According to r²SCAN, monoclinic Si2B2O7 (space group P21/c, No. 14) has a net magnetic moment of 0.00 μB per atom.

At the r2SCAN, with faces that a learned potential relaxed and DFT didn't level, Nb5Si3P (space group P63/mcm) (face: (0 0 1)) shows a formation energy of a 5 nm particle, from slabs that a learned potential relaxed and DFT didn't of -0.426 eV per atom.

At the r²SCAN level, monoclinic Mo3Pt3C (molybdenum platinum carbide) (space group C2/m, No. 12) shows a bulk modulus of 282 GPa.

According to r²SCAN, monoclinic ordered InAs0.8P0.2 (space group P21, No. 4) has a net magnetic moment of 0.00 μB per atom.

According to HSE, monoclinic In2AlI5 (indium aluminum iodide) (space group C2/m, No. 12) has a theoretical least direct gap of 3.15 eV and a theoretical band gap with spin-orbit coupling of 3.01 eV.

According to r²SCAN, tetragonal Fe3Co2As4 (iron cobalt arsenide) (space group P42/m, No. 84) has a bulk modulus of 87 GPa.

According to r²SCAN, tetragonal BaOs2B2 (barium osmium boride) (space group I4/mmm, No. 139) has a bulk modulus of 101 GPa.

According to r2SCAN+D4, SbO(AsO4) (space group P212121) has a net magnetic moment of 0.00 μB per atom.

At the HSE level, tetragonal AgMnO4 (silver manganese oxide) (space group I41/a, No. 88) shows a theoretical band gap of 1.39 eV.

At the HSEsol level, monoclinic GdCu8Mg3Si4PTe3Se12 (space group Pm, No. 6) shows a volume of 22.7 Å³ per atom.

At the r²SCAN level, orthorhombic Ca9In10Si12O48 (space group F222, No. 22) shows a net magnetic moment of 0.00 μB per atom.

According to HSE, rhombohedral Cd3Sb2Br6 (space group R-3m, No. 166) has a theoretical band gap of 0.88 eV.

According to r²SCAN, orthorhombic intermetallic SrCu4Al (space group Cmmm, No. 65) has a net magnetic moment of 0.00 μB per atom.

At the r2SCAN+rVV10 level, trigonal CdSe (cadmium selenide) (space group P3121, No. 152) shows a volume of 24.1 Å³ per atom. Experimentally, CdSe (P63mc) has a volume of 28.05 Å³/atom (diffraction).

According to r²SCAN, the (10-14) surface plane of rhombohedral CuTiS2 (copper titanium sulfide) (space group R3m, No. 160) has a surface energy of 0.48 J/m².

According to r²SCAN, hexagonal Rb3GdSc2O6 (rubidium gadolinium scandium oxide) (space group P6322, No. 182) (remark: the magnetic order is undecided) has a net magnetic moment of 0.58 μB per atom.